Computed values

Zr2TiSiO8 in I-4
functional: MACE-MPA-0+D3(BJ) (machine-learned potential)
average volume per atom: 10.6 Å^3/atom

Ta₄B₃ in R3m, no. 160
functional: WC
DOS near E_F (about ±0.2 eV): 0.498 states/eV per atom

HfZrSi₂O₈ in C222, no. 21
functional: DFT (PBE)
remark: doubtful
conduction-band effective mass: 1.23 m_e

δ-TiN, +0.8% uniaxial strain along [001]
functional: MEAM (force field)
average volume per atom: 9.6 Å^3/atom
expt.: unstrained TiN (Fm-3m): volume = 9.51 Å³/atom (diffraction)

Sn₃S₄Se₂ in C2/m, no. 12, C2/m order with 50% unlike pairs
functional: SevenNet-0 (machine-learned potential)
remark: doubtful: it includes the strain energy of another functional's geometry
total energy with respect to the C2/m configuration with 39% unlike-atom pairs: 1.450 meV per atom

Ca₂CoAsO₆ in C2/m, no. 12
functional: PBE+U
average volume per atom: 11.0 Å^3/atom

ordered Zr₀.₅Ti₀.₅Si₂ in F222, no. 22, +2.4% biaxial strain in the (001) plane
functional: DFT (LDA)
average volume per atom: 15.4 Å^3/atom

CsCdAs₃O₆ in R3, no. 146
functional: MACE-MPA-0 (machine-learned potential)
E_f: -1.41 eV atom⁻¹

LaAgOSe in P3m1
functional: DFT (PBE)
lowest zone-centre optic mode frequency (negative when imaginary): 43.18 1/cm

beta-Mo₂N, -1% biaxial strain in the (001) plane
functional: PET-OMat-S (machine-learned potential)
average volume per atom: 11.9 Å^3/atom
expt.: unstrained Mo2N (I41/amd): volume = 11.76 Å³/atom (diffraction)

In3Al3N4As2 in P3m1, -1.5% biaxial strain in the (0001) plane
functional: DFT (r2SCAN)
average volume per atom: 16.4 Å^3/atom

TaMo₂CrN₄ in P3m1, no. 156, at 3 GPa
functional: DFT (PBEsol)
remark: doubtful
average volume per atom: 9.5 Å^3/atom